Computed values

rigid-ion Morse (force field) predicts that CaZnO2 (P3m1) (-1% biaxial strain in the (0001) plane) has a V/N of 11.1 Å^3/atom.
GGA-PBEsol gives BaCu4O4Pb (I-4m2) a V/N of 15.5 Å^3/atom.
rigid-ion Morse (force field) gives tausonite (O3SrTi) (uniaxial strain ε = +1.2% along [111]) a V/N of 12.2 Å^3/atom. Experimentally, unstrained O3SrTi (Pm-3m) has a volume of 11.91 Å³/atom (diffraction).
GGA-PBEsol gives O2Si (C2221) a V/N of 13.5 Å^3/atom. Experimentally, it has a volume of 15.08 Å³/atom (diffraction).
GGA-PBE predicts that InN4ScY2 (I4/mmm) has a V/N of 13.6 Å^3/atom.
MEAM (force field) gives MnCo7 (P4/mmm) (+2% biaxial strain in the (001) plane) a V/N of 11.2 Å^3/atom.
PET-OMAD-S (machine-learned potential) predicts that KNbSe2 (P63/mmc) (-2% biaxial strain in the (0001) plane) has a V/N of 21.5 Å^3/atom. In experiments on unstrained KNbSe2 (P63/mmc), the volume is 22.34 Å³/atom (diffraction).
rev-vdW-DF2 gives MoRu (P-6m2) (pressurized to 7.5 GPa) a V/N of 14.4 Å^3/atom.